Simulation summary

1. RaSnF6 (R-3): HSE06 theoretical minimum direct band gap 7.507 eV, G_H 20.50 GPa, aggregate Young's modulus Y (VRH) 47.55 GPa, stiffness matrix element C11 50.98 GPa, stiffness matrix element C12 4.95 GPa, stiffness matrix element C13 4.99 GPa
2. bismuth niobate (Cmc21), -1% uniaxial strain along [010]: PBEsol mean atomic volume 13.6 Å3/atom; vs experiment: unstrained BiNbO4 (P-1): volume = 13.55 Å³/atom (diffraction)
3. VSnS2Se2 (P-3m1), on the lattice of NbSnS2Se2: rev-vdW-DF2+SOC magnetic moment 0.17 μB per atom
4. Ti2CrIr2NiAl2 (P-4m2): PBEsol magnetic moment 0.13 μB per atom
5. Mg6SnO8 (Fm-3m), +1.5% biaxial strain in the (001) plane, other dimensions held: optB88-vdW theoretical minimum direct band gap 3.809 eV
6. SnGe (C2/m), -2.4% biaxial strain in the (010) plane: PBEsol electronic density of states near the Fermi level (within about 0.2 eV) 0.406 states/eV per atom, strain energy 13.79 meV/atom, average in-plane normal stress (+ tensile, − compressive) -4.432 GPa
7. Hf2O (P-3m1): mBEEF electronic density of states near the Fermi level (within about 0.2 eV) 0.209 states/eV per atom, Fermi velocity averaged over the Fermi surface 7.060 10⁵ m/s
8. W3TaS2Se4Te2 (P3m1), P3m1 order with 8% unlike pairs: rev-vdW-DF2 heat of formation -0.55 eV/atom
9. Cd5ZnSTe5 (Pmm2): r2SCAN CBM effective mass 0.10 m0
10. Cs2BaCd2Se4 (C2/m): r2SCAN (remark: without LO-TO splitting) ω_max(Γ) 195 cm-1
11. V10Ru (C2/m): r2SCAN mass per unit volume 6.984 g/cm³, average nearest-neighbor distance 2.530 Å, a-axis lattice constant 12.22 Å, b lattice parameter 4.239 Å, c lattice constant 6.446 Å, β (conventional cell) 119.6 deg
12. C2F3N (Cmc21), at 3 GPa: r2SCAN CBM effective mass 2.01 m0
13. NbMnRuGa (F-43m), -4.5% biaxial strain in the (001) plane, other dimensions held: PBEsol magnetic moment 0.21 μB per atom
14. Mg2Co2Ga3 (C2/m): PET-OMat-S (machine-learned potential) G_H 37.98 GPa, aggregate Young's modulus Y (VRH) 98.54 GPa, Poisson's ratio (Voigt–Reuss–Hill average) 0.297, longitudinal acoustic velocity (polycrystalline average) 4.809 km/s, v_t (polycrystal) 2.584 km/s, Θ_D (elastic) 343.3 K
15. La6BiSbO6 (Cm): r2SCAN (remark: doubtful) hole conductivity effective mass (directional harmonic mean) 0.350 m0
16. GaAs5Se6Te3 (P3m1): SOGGA (remark: doubtful: the gap is so narrow that the bands may be crossed or inverted) theoretical minimum direct band gap 0.474 eV